DFT results

antiperovskite La3AlC / HSE06 / frequency of the lowest Γ-point optical mode (negative values denote imaginary frequencies): -303.3 cm⁻¹
ZrNbN2 [Pmma] / PBEsol / frequency of the lowest Γ-point optical mode (negative values denote imaginary frequencies): 151.1 cm⁻¹ / dimensionless electron–phonon coupling λel-ph: 0.472 / electron mean free path at 300 K: 5.069 nm
FePtRhGe [F-43m] / SevenNet-0 (machine-learned potential) / frequency of the lowest Γ-point optical mode (negative values denote imaginary frequencies): -49.07 cm⁻¹
YIn2AlN4 [Cmmm] / SevenNet-0 (machine-learned potential) / frequency of the lowest Γ-point optical mode (negative values denote imaginary frequencies): -72.02 cm⁻¹
CaPdAl6 [P4/mmm], (001) biaxial strain, ε = -0.8% / PBEsol / frequency of the lowest Γ-point optical mode (negative values denote imaginary frequencies): 101.5 cm⁻¹
CdZn5S5Se [P3m1] / PET-OMAD-S (machine-learned potential) / frequency of the lowest Γ-point optical mode (negative values denote imaginary frequencies): 33.24 cm⁻¹
PtVTe3S [P3m1] / rVV10 / frequency of the lowest Γ-point optical mode (negative values denote imaginary frequencies): 30.45 cm⁻¹
HfZrCdAg [P4mm] / PET-MAD-S 1.6 (machine-learned potential) (remark: doubtful: it relaxed to a cell whose proportions differ from the given one's by over 8%) / frequency of the lowest Γ-point optical mode (negative values denote imaginary frequencies): 82.54 cm⁻¹
GaSeF [P2_1/m] / SevenNet-0+D3(BJ) (machine-learned potential) / frequency of the lowest Γ-point optical mode (negative values denote imaginary frequencies): 70.95 cm⁻¹
smithsonite (zinc(II) carbonate) [R-3c] / PBEsol / frequency of the lowest Γ-point optical mode (negative values denote imaginary frequencies): 145.9 cm⁻¹ / average lattice thermal conductivity at 300 K: 4.804 W m-1 K-1 / basal-plane (⊥ c) lattice thermal conductivity at T = 300 K: 4.724 W m-1 K-1 / lattice thermal conductivity parallel to c (300 K): 4.962 W m-1 K-1 / lattice thermal conductivity (κxx + κyy + κzz)/3 at 300 K with one isotope per element: 4.872 W m-1 K-1 [experiment: thermal conductivity = 2.56 W/(m K) (smithsonite, 298 K), thermal conductivity = 3.31 W/(m K) (polycrystal, 99% dense, 308 K, measured on a machined disk)]
MgCdZnO3 [P3m1] / PBEsol+D3 / frequency of the lowest Γ-point optical mode (negative values denote imaginary frequencies): 39.86 cm⁻¹
Mg4Sb2O [I4/mmm] / LDA / frequency of the lowest Γ-point optical mode (negative values denote imaginary frequencies): 86.68 cm⁻¹
Ti3Se3S2Te [P1] / rVV10 / frequency of the lowest Γ-point optical mode (negative values denote imaginary frequencies): 88.44 cm⁻¹
K2YO6I [Fm-3m], +3% biaxial strain in the (001) plane, other dimensions held / rVV10 / frequency of the lowest Γ-point optical mode (negative values denote imaginary frequencies): 85.13 cm⁻¹
In2SiS [R-3m] / PBEsol / frequency of the lowest Γ-point optical mode (negative values denote imaginary frequencies): 88.18 cm⁻¹
Cu2HgSnSe3Te [Cm], (010) biaxial strain, ε = -0.5% / r²SCAN / frequency of the lowest Γ-point optical mode (negative values denote imaginary frequencies): 33.50 cm⁻¹
Cs2SeSO5 [P1] / r²SCAN / frequency of the lowest Γ-point optical mode (negative values denote imaginary frequencies): 38.12 cm⁻¹
In2Ge2ScGaTe6 [C2] / PBEsol / frequency of the lowest Γ-point optical mode (negative values denote imaginary frequencies): -34.56 cm⁻¹
ordered In0.25Al0.75P0.25Sb0.75 [R3m], uniaxially strained by -2% along [11-20] / PET-OMAD-S+D3(BJ) (machine-learned potential) / frequency of the lowest Γ-point optical mode (negative values denote imaginary frequencies): 36.41 cm⁻¹
MgLaAl2 [P4/mmm] / r²SCAN / frequency of the lowest Γ-point optical mode (negative values denote imaginary frequencies): 89.33 cm⁻¹
Rb4AgH5 [R-3m] / PET-MAD-S 1.6+D3(BJ) (machine-learned potential) / frequency of the lowest Γ-point optical mode (negative values denote imaginary frequencies): -386.3 cm⁻¹
Ga3AlB3N7 [R3m], at a pressure of 12 GPa / r²SCAN / frequency of the lowest Γ-point optical mode (negative values denote imaginary frequencies): 81.87 cm⁻¹ / average lattice thermal conductivity at 300 K: 17.11 W m-1 K-1 / basal-plane (⊥ c) lattice thermal conductivity at T = 300 K: 14.39 W m-1 K-1 / lattice thermal conductivity parallel to c (300 K): 22.55 W m-1 K-1 / lattice thermal conductivity (κxx + κyy + κzz)/3 at 300 K with one isotope per element: 17.35 W m-1 K-1
Ag5Sn [R32], +3.6% biaxial strain in the (10-10) plane / HSE06 / frequency of the lowest Γ-point optical mode (negative values denote imaginary frequencies): 41.63 cm⁻¹
ordered Ca0.5Sr0.5F [R-3m] / PET-MAD-S 1.6 (machine-learned potential) / frequency of the lowest Γ-point optical mode (negative values denote imaginary frequencies): 104.7 cm⁻¹
Sn2HfS3Se3 [P3m1] / HSE06+D3(BJ) / frequency of the lowest Γ-point optical mode (negative values denote imaginary frequencies): 23.08 cm⁻¹
Cs4TlBr5 [I4], +1% (001) biaxial strain, out-of-plane dimension fixed / PBEsol / frequency of the lowest Γ-point optical mode (negative values denote imaginary frequencies): 29.94 cm⁻¹ / direction-averaged optical dielectric constant: 2.941 / polarization-averaged long-wavelength refractive index: 1.715 / refractive index difference ne − no: 0.000
CsRbH2I4 [I422] / vdW-DF3-opt2 / frequency of the lowest Γ-point optical mode (negative values denote imaginary frequencies): 17.10 cm⁻¹
Cd2Hg2ZnSe5 [R3m] / PBEsol / frequency of the lowest Γ-point optical mode (negative values denote imaginary frequencies): 19.41 cm⁻¹
Mg2SnGeAs4 [I-4] / HSE06 / frequency of the lowest Γ-point optical mode (negative values denote imaginary frequencies): 71.95 cm⁻¹
RbLaTl2Br6 [R3] / r²SCAN / frequency of the lowest Γ-point optical mode (negative values denote imaginary frequencies): 28.32 cm⁻¹ / direction-averaged optical dielectric constant: 3.152 / polarization-averaged long-wavelength refractive index: 1.776 / refractive index difference ne − no: -0.030
In2Ga2NSb3 [P3m1], +1.2% shear, axes [11-20] and [0001] / PBEsol / frequency of the lowest Γ-point optical mode (negative values denote imaginary frequencies): 24.52 cm⁻¹
MgSrCu2 [P63/mmc] / PBEsol / frequency of the lowest Γ-point optical mode (negative values denote imaginary frequencies): 48.98 cm⁻¹ / ab-plane electron-phonon resistivity at 300 K: 8.910 micro-ohm cm / phonon-limited resistivity along the c axis at 300 K: 16.85 micro-ohm cm / dimensionless electron–phonon coupling λel-ph: 0.292 / electron mean free path at 300 K: 12.56 nm